{"compound": "V₂SiO₄", "space_group": "Pnma, #62", "method": "r2SCAN meta-GGA", "cell volume per atom [Å^3/atom]": 11}
{"compound": "α-Ga", "experiment": "volume = 19.59 Å³/atom (diffraction)", "method": "r2SCAN meta-GGA", "cell volume per atom [Å^3/atom]": 19}
{"compound": "barium copper sulfide Ba₂CuS₃", "space_group": "Immm, #71", "method": "r2SCAN meta-GGA", "cell volume per atom [Å^3/atom]": 27}
{"compound": "La2Au5Sn3", "space_group": "P-4m2", "method": "r2SCAN meta-GGA", "cell volume per atom [Å^3/atom]": 24}
{"compound": "raspite (PbWO₄)", "space_group": "P2₁/c, #14", "experiment": "volume = 14.89 Å³/atom (diffraction)", "method": "HSE06 hybrid DFT", "cell volume per atom [Å^3/atom]": 15}
{"compound": "calcium gallium oxide Ca₃Ga₂O₆", "space_group": "P2₁/c, #14", "method": "r2SCAN meta-GGA", "cell volume per atom [Å^3/atom]": 15}
{"compound": "calcium aluminum oxide CaAl₂O₄", "space_group": "Cmcm, #63", "experiment": "CaAl2O4 (P21/c): volume = 12.73 Å³/atom (diffraction)", "method": "r2SCAN meta-GGA", "cell volume per atom [Å^3/atom]": 9}
{"compound": "SbSe₂", "space_group": "C2/m, #12", "method": "r2SCAN+rVV10", "cell volume per atom [Å^3/atom]": 29}
{"compound": "Sr-Cd-Sn compound Sr₂Cd₆Sn₃", "space_group": "P-62m, #189", "method": "r2SCAN+rVV10", "cell volume per atom [Å^3/atom]": 27}
{"compound": "lutetium lead carbide Lu₄Pb₂C", "space_group": "I4/mmm, #139", "method": "r2SCAN meta-GGA", "cell volume per atom [Å^3/atom]": 24}
{"compound": "hafnium arsenide Hf₃As₄", "space_group": "I-43d, #220", "method": "r2SCAN+rVV10", "cell volume per atom [Å^3/atom]": 19}
{"compound": "Ni-Ag-Bi compound NiAgBi₂", "space_group": "P-3m1, #164", "method": "r2SCAN+rVV10", "cell volume per atom [Å^3/atom]": 22}
{"compound": "Sm-Co-Ga compound Sm₂Co₁₅Ga₂", "space_group": "R-3m, #166", "method": "r2SCAN meta-GGA", "cell volume per atom [Å^3/atom]": 13}
{"compound": "manganese vanadium oxide MnVO₄", "space_group": "Cmcm, #63", "method": "r2SCAN+U", "cell volume per atom [Å^3/atom]": 12}
{"compound": "barium zinc oxide BaZnO₂", "space_group": "P3₁21, #152", "experiment": "volume = 16.84 Å³/atom (diffraction)", "method": "r2SCAN meta-GGA", "cell volume per atom [Å^3/atom]": 17}
{"compound": "LaNi2ZnAl4", "space_group": "Immm", "method": "r2SCAN meta-GGA", "cell volume per atom [Å^3/atom]": 17}
{"compound": "Mg-Ni-Ir compound MgNiIr", "space_group": "Imma, #74", "method": "r2SCAN+rVV10", "cell volume per atom [Å^3/atom]": 14}
{"compound": "Ba₃Er₂O₅Cl₂", "space_group": "I4/mmm, #139", "method": "r2SCAN meta-GGA", "cell volume per atom [Å^3/atom]": 20}
{"compound": "CaNi3Ga2", "space_group": "P6/mmm", "method": "r2SCAN meta-GGA", "cell volume per atom [Å^3/atom]": 15}
{"compound": "Fe-Co-Ga compound FeCo₅Ga₂", "space_group": "I4/mmm, #139", "method": "r2SCAN meta-GGA", "cell volume per atom [Å^3/atom]": 12}
{"compound": "hafnium molybdenum nitride Hf₅MoN₆", "space_group": "C2/m, #12", "method": "GGA-PBEsol", "cell volume per atom [Å^3/atom]": 11}
{"compound": "Li-Sc-Zn compound LiScZn₁₇", "space_group": "R3m, #160", "method": "r2SCAN+rVV10", "cell volume per atom [Å^3/atom]": 15}
{"compound": "RbC₄O₄N₃H₂", "space_group": "P2₁/c, #14", "experiment": "volume = 11.94 Å³/atom (298 K, diffraction)", "method": "r2SCAN meta-GGA", "cell volume per atom [Å^3/atom]": 12}
{"compound": "nickel tin boride Ni₆Sn₂B", "space_group": "Fm-3m, #225", "method": "r2SCAN+rVV10", "cell volume per atom [Å^3/atom]": 12}